Computed values

GGA-PBEsol run on Cd3Se2Te [Cmc21] finished: volume = 30.0 Å³ per atom
GGA-PBE run on Li2O6TiW [R3, No. 146], +1.2% uniaxial strain along [0001] finished: volume = 10.4 Å³ per atom
PBE+D3(BJ) run on NbReSSe3 [P3m1, No. 156] finished: volume = 19.5 Å³ per atom
MEAM (force field) run on L10 FeNi [P4/mmm, No. 123] finished: volume = 11.5 Å³ per atom [lab value: volume 11.49 Å³/atom (diffraction)]